ferrous chloride (FeCl$_{2}$) in P2$_{1}$/c by r²SCAN+rVV10 → formation energy -1.2 eV/atom; vs experimental value: FeCl2 (lawrencite, R-3m): formation enthalpy = -341.8 kJ/mol (298 K)
Co$_{3}$NaS$_{5}$ in Cmcm by DFT (r2SCAN) → volume 15 Å³/atom
antimony pentoxide (Sb$_{2}$O$_{5}$) in C2/c by DD-r²SCANH with spin-orbit coupling → theoretical band gap 3.4 eV; vs experimental value: Sb2O5 (phase not stated): band gap = 3.0 eV (anodic passive film on the metal)
ZnCN2 in R-3m by hybrid DFT (HSE06) → volume 11 Å³/atom; vs experimental value: ZnCN2 (I-42d): volume = 13.16 Å³/atom (293 K, diffraction)
LiAg3O2 in Ibam by DFT (r2SCAN) → volume 14 Å³/atom; vs experimental value: volume = 14.10 Å³/atom (diffraction)
HgPtF6 in R-3 by an optimally tuned hybrid (PBE-based, with a spin-orbit correction) → theoretical excess of the least direct gap over the band gap, by the optimally tuned hybrid 0.08 eV
Fe$_{2}$La$_{5}$O$_{12}$ in C2 by r²SCAN+U → net magnetic moment 0.4 μB/atom
MoTaTi$_{2}$ in F$\bar{4}$3m by r²SCAN+rVV10 → formation energy 0.0 eV/atom
Li$_{2}$B$_{2}$S$_{5}$ in Cmcm by TASK → theoretical excess of the least direct gap over the band gap in TASK 0.00 eV
KGdPd6 in P4/mmm by DFT (r2SCAN) → shear modulus 31 GPa, Young's modulus 84 GPa
SrZnF4 in I41/a by r²SCAN0 → theoretical band gap 8.8 eV
MnTl$_{2}$Cl$_{6}$ in Fm$\bar{3}$m by DFT (r2SCAN) → volume 26 Å³/atom
Mn$_{2}$Mg$_{3}$CaN$_{4}$ in P3m1 by DFT (r2SCAN) → formation energy -0.7 eV/atom
WVScO$_{7}$ in P31c by DFT (r2SCAN) → volume 20 Å³/atom
ZnSe$_{2}$·5H$_{2}$O in P2$_{1}$ by r²SCAN+rVV10 → formation energy -0.9 eV/atom
TaNa$_{3}$Se$_{4}$ in I$\bar{4}$3m by DFT (r2SCAN) → volume 26 Å³/atom
Fe$_{4}$CoMgO$_{8}$ in F$\bar{4}$3m, start: HSE06 by spin-polarised G0W0 from HSE06 → margin from the conduction edge up to the lowest empty d level by G0W0 from HSE06 0.00 eV
(SF2)(N3S3F3) in P1 by r²SCAN+rVV10 → formation energy -0.6 eV/atom
ReMnO$_{4}$ in P$\bar{1}$ by r²SCAN+U → largest atomic moment 4.04 μB, magnetisation 0.00 T, lead of parallel spins over the best other order -43.4 meV per magnetic atom
Zr$_{3}$O$_{4}$TeS in P4mm by hybrid DFT (HSE06) → theoretical least direct gap 1.03 eV
Bi$_{2}$AgRbSe$_{4}$ in Cmc2$_{1}$ by r²SCAN+rVV10 → formation energy -0.6 eV/atom
Na3CoO4 in Pmn21 by r²SCAN+U → volume 14 Å³/atom
cubic rubidium antimonide by HSEsol → formation energy -0.4 eV/atom
AgLuRbTe$_{4}$ in P4/nmm by DFT (PBEsol) → bulk modulus 35 GPa, shear modulus 15 GPa, Young's modulus 38 GPa
Li2NiSi3 in P63/mmc by derived from the RPA on formation and cohesion (on PBEsol's orbitals) → formation energy per Li atom by the RPA -0.85 eV
NiTa2Te2 in P2/m by DFT (PBE) → net magnetic moment 0.0 μB/atom
octasulfur monoxide (S$_{8}$O) in Cmc2$_{1}$ by r²SCAN+D4 → density 1.93 g/cm³, energy above competing phases 68 meV/atom; vs experimental value: S8O (Pca21): density = 2.13 g/cm³
Fe$_{3}$Br$_{5}$F$_{2}$ in P2/m by r²SCAN+U+rVV10 → volume 24 Å³/atom
Fe3Si in Fm-3m by DFT (r2SCAN) → volume 11 Å³/atom; vs experimental value: volume = 11.24 Å³/atom (diffraction)
Y2ZnTl in Fm-3m by DFT (r2SCAN) → formation energy -0.4 eV/atom
OsFeMnMgO$_{6}$ in R3 by DFT (r2SCAN) → volume 11 Å³/atom
monoclinic nitrogen dioxide in P2$_{1}$/c by r²SCAN+D4 → formation energy -0.2 eV/atom